DFT results

crystal  space group  case  lab value  method  result
Cu3Mo  P-1  NSP calculation  -  r2SCAN  ΔE_f 0.06 eV per atom
Sb2TeS2  R3m  -  -  r2SCAN+rVV10  D_calc 5.38 g/cm^3; energy relative to the most stable decomposition products 44 meV/atom; cohesive energy E_c 3.06 eV per atom
In2Ca  Fd-3m  -  -  r2SCAN  magnetic moment 0.00 μB per atom
copper(II) oxide (CuO)  P42/m  -  CuO (C2/c): ordered moment 0.65 μB (for Cu)  r2SCAN+U  max. atomic moment 0.66 μB; spontaneous magnetization 0.00 T; E(lowest non-FM order) − E(FM) -34 meV per magnetic atom
GaAgSc6C2  Fm-3m  -  -  PBEsol  computed energy gap 0.00 eV
triiron aluminide (Fe3Al)  Pm-3m  -  Fe3Al (Fm-3m): saturation moment per atom 1.3 μB  r2SCAN  magnetic moment 1.89 μB per atom
V2NbS  Cmcm  -  -  r2SCAN  ΔE_f -0.63 eV per atom
MnCo5Al6  Cmmm  (100) surface  -  r2SCAN  workfunction 4.80 eV
TcTiO4  P-421m  -  -  r2SCAN+U  D_calc 5.39 g/cm^3; energy relative to the most stable decomposition products 5 meV/atom
FeCoF5  P-1  -  -  r2SCAN+U  ΔE_f -2.46 eV per atom
Nb3Ge5  I-42m  -  -  r2SCAN  atomic volume 16.7 Å³/atom
WLiO3  Pnma  -  -  r2SCAN+U  magnetic moment 0.00 μB per atom
Ir3Mn2ScSi3  Pnma  -  -  r2SCAN  max. atomic moment 3.86 μB; spontaneous magnetization 0.67 T; abs(P(E_F)) 3 %; E(lowest non-FM order) − E(FM) 16 meV per magnetic atom
Ni3Hf  Pm-3m  u: 4.2, double counting: fixed, bands: pbesol, kelvin: 600  -  PBEsol+DMFT at 600 K with U = 4.2 eV and a fixed double counting, paramagnetic  DMFT gap in the paramagnetic phase 0.0 eV; m*/m_DFT from DMFT 1.04; coefficient of the T-linear electronic heat capacity per formula unit in DMFT 3.4 mJ/(mol K²); largest screened local moment along one axis from paramagnetic DMFT 0.00 μB; highest DMFT-calculated instantaneous local moment along the quantization axis 1.01 μB
AlGaTeSe2  Cc  -  -  r2SCAN+rVV10  modulus of rigidity (G) 23 GPa; Young's modulus E 58 GPa
LuYRh8B8  P-4m2  -  -  r2SCAN  compression modulus 246 GPa
Ti3ScN5  P-1  -  -  r2SCAN  computed energy gap 0.87 eV
zirconium titanate (ZrTiO4)  P2/c  -  ZrTiO4 (alloy, Pbcn): band gap 3.65 eV (diffuse reflectance at room temperature)  HSE06  computed direct band gap 4.43 eV
Al15CrTi4  I4/m  -  -  PBEsol  compression modulus 116 GPa
YFeO3  P63cm  -  YFeO3 (Pnma): band gap 2.6 eV (n-type)  HSE06  computed direct band gap 3.07 eV
Co2TcB  Cmcm  -  -  r2SCAN  compression modulus 235 GPa
Cu2NbHf  Pm-3m  -  -  r2SCAN  ΔE_f 0.05 eV per atom
RhZnLa2Se6  P1  -  -  r2SCAN+rVV10  ΔE_f -1.45 eV per atom
Al4PtPd  P4/mmm  -  -  the RPA on formation and cohesion (on r2SCAN's orbitals)  formation energy from exact exchange plus RPA correlation (EXX+RPA) -0.76 eV per atom; RPA cohesive energy 4.44 eV per atom